1. tetragonal MgO2Sn (space group P4mm): HSE06@PBE calculated E_g 2.32 eV
2. InAlO3 (space group Pm-3m), on the lattice of LaAlO3: LAK density of states N(E) averaged over approximately E_F ± 0.2 eV 0.220 states/eV per atom
3. Cs2Cu2Cl3Br3 (space group Cm), -0.8% uniaxial strain along [010]: DFT-LDA magnetic moment 0.00 Bohr magnetons per atom
4. monoclinic Nb2O8TaV (space group P2/m), -1% uniaxial deformation along [100]: DFT (PBE) (remark: doubtful) magnetic moment 0.23 Bohr magnetons per atom
5. hexagonal AlC4CrTi6 (space group P-6m2), +0.5% isotropic strain within the (0001) plane: DFT (PBE) out-of-plane strain ε_⊥ for the (0001) orientation -0.234 %
6. K2AgI3 (space group P-3m1): TPSS calculated direct band gap 2.774 eV
7. trigonal AlGa3P2Sb2 (space group P3m1): PET-MAD-S 1.6 (machine-learned potential) elastic modulus C44 31.21 GPa, Voigt-Reuss-Hill Poisson ratio ν_VRH 0.256, empirically predicted hardness H_V 5.545 GPa, polycrystalline longitudinal elastic wave velocity v_l 4.933 km s⁻¹, transverse sound velocity v_t of the polycrystalline aggregate 2.826 km s⁻¹, elastic Debye temperature θ_D 322.0 K
8. Mg5S3Se2 (space group R3m): DFT-LDA ΔE_f -1.42 eV per atom
9. trigonal Al6AsP5 (space group P3m1), +1% isotropic strain within the (0001) plane: DFT (PBEsol) frequency of the lowest Γ-point optical mode (negative values denote imaginary frequencies) 55.60 cm-1, average ε_∞ 8.554
10. zinc-blende SZn (space group F-43m), +2% uniaxial deformation along [111]: PET-MAD-S 1.6 (machine-learned potential) volume per atom 19.8 A^3/atom; vs measured: unstrained SZn (F-43m): volume = 20.51 Å³/atom (diffraction)
11. cubic GaP (space group Fm-3m), same cell size and shape as InP: DFT (PBEsol) bulk modulus 31 GPa; vs measured: unstrained GaP (F-43m): bulk modulus = 88 GPa (293 K)
12. monoclinic ordered Mg0.5Zn0.5O (space group Pm), -2% isotropic strain within the (010) plane: DFT (PBE) average electron effective mass 0.27 m_0
13. orthorhombic ordered TaAs0.5P0.5 (space group Imm2), -0.75% isotropic strain within the (001) plane: PET-MAD-S 1.6 (machine-learned potential) volume per atom 16.4 A^3/atom
14. cubic Ba2O6PbTi (space group Fm-3m): r2SCAN+rVV10 average electron effective mass 0.37 m_0
15. gamma-AsLi3O4, -0.75% isotropic strain within the (001) plane: DFT (PBE) (remark: doubtful) harmonic average of the effective mass of holes over crystal directions 3.572 m_0
16. trigonal ordered In0.5Ga0.5N (space group P3m1): DFT (PBE) ΔE_f -0.09 eV per atom